{"compound": "Co₄GeSi₃", "space_group": "R3", "system": "+0.5% biaxial strain parallel to (0001)", "method": "PBEsol", "volume [Å³ per atom]": 11.0}
{"compound": "InGaTe2", "space_group": "R3m", "method": "PBE+D3(BJ)", "volume [Å³ per atom]": 32.3}
{"compound": "VW", "space_group": "Pm3̄m", "method": "PBEsol", "volume [Å³ per atom]": 14.2}
{"compound": "Al6S7", "space_group": "P21/m", "method": "PBEsol", "volume [Å³ per atom]": 17.8}
{"compound": "Na₄GeO₄", "space_group": "P1̄", "method": "PET-OMAD-S (machine-learned potential)", "volume [Å³ per atom]": 13.7}
{"compound": "AgGaS2", "space_group": "P-6m2", "method": "PBE+D3(BJ)", "volume [Å³ per atom]": 22.9, "lab value": "AgGaS2 (I-42d): volume = 21.30 Å³/atom (diffraction)"}
{"compound": "Zn₃SeTe₂", "space_group": "P3m1", "method": "PBE+D3", "volume [Å³ per atom]": 26.8}
{"compound": "ZrNbN₂", "space_group": "P6̄m2", "method": "PBE", "volume [Å³ per atom]": 11.3}